formula  space group  lab value  theory  remark  formation energy from the elements [eV atom⁻¹]
Li2SnTe3 (lithium tin telluride)  No. 9  -  DFT-PBEsol  -  -0.52
intermetallic Fe7Co3  No. 156  -  DFT-PBEsol  doubtful: it relaxed to a cell whose proportions differ from the given one's by over 8%  0.04
ordered Sn1.25Si0.75Pb  No. 156  -  DFT-r2SCAN  -  0.25
TlSiP  No. 160  -  OFR2  -  0.17
CaPdO3 (calcium palladium oxide)  No. 194  -  optB86b-vdW  doubtful: it includes the strain energy of another functional's geometry  -1.51
InGaBi2  P3m1  -  DFT-r2SCAN  -  -0.02
Ca3Hf2S7  I4/mmm  -  PET-OMat-S (machine-learned potential)  -  -1.63
intermetallic Ta2Rh2GaAl  No. 187  -  LAK  doubtful: it includes the strain energy of another functional's geometry  -0.55
ScAs (scandium arsenide)  No. 194  ScAs (Fm-3m): formation enthalpy -268 kJ/mol (298 K, thermochemical tables)  revTPSS  -  -1.38
BaZn2O3 (barium zinc oxide)  No. 71  -  DFT-HSE06  -  -1.88
TiW2TaCo8  P3m1  -  MACE-MPA-0 (machine-learned potential)  -  -0.13
Cd4MnSe4Te  No. 82  -  TM  doubtful: it includes the strain energy of another functional's geometry  -0.45
Hg2Cu2S3Te  Cm  -  vdW-DF3-opt1  doubtful: it includes the strain energy of another functional's geometry  -0.16
Ce2MnRuSi2 (cerium manganese ruthenium silicide)  No. 115  -  MACE-MPA-0 (machine-learned potential)  -  -0.65
MgCrIn4Se8 (magnesium chromium indium selenide)  No. 160  -  PET-OMat-S (machine-learned potential)  -  -0.60
MgSiCl6  R-3  -  DFT-HSE06  -  -1.28
In2AlBN4  P-6m2  -  SevenNet-0 (machine-learned potential)  -  0.28
ZrMo2S8 (zirconium molybdenum sulfide)  No. 12  -  rSCAN  doubtful: it includes the strain energy of another functional's geometry  -0.63
K2CdSnBr6 (potassium cadmium tin bromide)  No. 146  -  optB88-vdW  doubtful: it includes the strain energy of another functional's geometry  -1.47
NiInSn  F-43m  -  MS-PBEl  -  -0.23
PdTaF6  Fm-3m  -  DFT-r2SCAN  -  -2.69
intermetallic FePt5  No. 12  -  DFT-r2SCAN  doubtful: it includes the strain energy of another functional's geometry  0.16
GaBiS (gallium bismuth sulfide)  No. 12  -  r2SCAN+D3(BJ)  -  -0.45
Sc3VCo4  R-3m  -  DFT-PBEsol  -  -0.27